Simulation summary

HSE gives ordered Cd0.5Zn0.5Se in R3m, no. 160 a calculated smallest valence-to-conduction band separation at the same k-point of 1.73 eV, a bandgap calculated with spin–orbit coupling (SOC) of 1.59 eV and a calculated min. direct gap (incl. SOC) of 1.59 eV. In the lab, Cd0.5Zn0.5Se (alloy, F-43m) shows a band gap of 2.1 eV (experimental value quoted from Adachi's 2009 compilation).